Simulation summary

Compound  Symmetry  Case  Method  Calculated band gap [eV]  measured
alpha-LiFeO2-type LiInO2  -  +2% biaxial strain in the (001) plane, other dimensions held  HSE06@PBE  3.2  unstrained LiInO2 (tetragonal, I41/amd): band gap 4.0 eV (powder, UV-vis diffuse reflectance)
Cs2AgSbCl6 double perovskite  Fm-3m  +1.2% biaxial strain in the (111) plane  WC  1.1  -
c-BN  -  -2.4% uniaxial strain along [110]  TPSS  4.2  unstrained BN (zincblende, F-43m): band gap 6.4 eV (300 K)
LiAsF6  R-3, no. 148  on the lattice of LiPF6  GGA-PBEsol  5.4  -